Calculated properties

wurtzite InN in P63mc by r²SCAN -> volume 16 Å³ per atom [expt.: volume 15.39 Å³/atom (diffraction)]
chromium monoboride in Cmcm, orthorhombic, -0.8% (001) biaxial strain by GGA-PBEsol -> volume 8 Å³ per atom [expt.: unstrained CrB (Cmcm): volume 8.50 Å³/atom (diffraction)]
Ag2 Mg3 Se4 in P-43m, cubic by PBE+D3(BJ) -> volume 26 Å³ per atom
ordered MgS0.5Se0.5 in P3m1, trigonal, under 6 GPa by BLYP -> volume 24 Å³ per atom
hexagonal gallium telluride by PBE+D3(BJ) -> volume 30 Å³ per atom [expt.: GaTe (C2/m): volume 29.94 Å³/atom (diffraction)]
Ge1 Hf1 O8 Si1 Zr1 in Cm, monoclinic by GGA-PBE -> volume 12 Å³ per atom
C2 Ir1 Y1 in Amm2, orthorhombic by PET-OMat-S (machine-learned potential) -> volume 14 Å³ per atom
ordered In1.5Ga0.5O3 in R3, rhombohedral, +2% (0001) biaxial strain by GGA-PBE -> volume 13 Å³ per atom
CdCu2 in I4/mmm by r²SCAN -> volume 14 Å³ per atom
La1 Lu1 Ru6 Si4 in P6/mmm, hexagonal, under 3 GPa by GGA-PBEsol -> volume 16 Å³ per atom
orthorhombic copper monotelluride by LDA -> volume 21 Å³ per atom [expt.: volume 21.37 Å³/atom (diffraction)]
Li1 S2 Y1 in R-3m, rhombohedral by GGA-PBE -> volume 20 Å³ per atom
Ni1 O8 Sn1 Ta2 in C2/m, monoclinic by PET-OMat-S (machine-learned potential) -> volume 14 Å³ per atom
C1 Ge1 Si2 in P-4m2, tetragonal by r²SCAN -> volume 15 Å³ per atom
Pb2 Pt3 S1 Te1 in R3m, rhombohedral, -0.75% (0001) biaxial strain by PET-MAD-S 1.6 (machine-learned potential) -> volume 24 Å³ per atom
Al1 Ga3 O8 Zn2 in R-3m, rhombohedral, +1.5% (0001) biaxial strain by PET-OMat-S+D3(BJ) (machine-learned potential) -> volume 11 Å³ per atom
ordered Hf0.25Zr0.75Se2 in P-43m, cubic, under 2 GPa by MACE-MPA-0 (machine-learned potential) -> volume 24 Å³ per atom
Au2 Sn1 in P6_3/mmc, hexagonal by GGA-PBE -> volume 21 Å³ per atom
ordered Mg0.25Zn0.75O in Pmm2, orthorhombic, -1.5% (001) biaxial strain by SCAN -> volume 12 Å³ per atom
Ag3 Au3 Sn2 in P4mm, tetragonal, under 10 GPa by GGA-PBEsol -> volume 17 Å³ per atom
Al5 As3 Ga1 P3 in P3m1, trigonal by CHGNet 0.3.0 (machine-learned potential) -> volume 22 Å³ per atom
2H-silicon carbide by GGA-PBE -> volume 11 Å³ per atom [expt.: volume 10.34 Å³/atom (diffraction)]
Ge2 Si6 V1 W3 in Cm, monoclinic, -1% (100) biaxial strain by PET-OMat-S (machine-learned potential) -> volume 14 Å³ per atom
Zr4Co4Sb3As in P-43m by GGA-PBE -> volume 18 Å³ per atom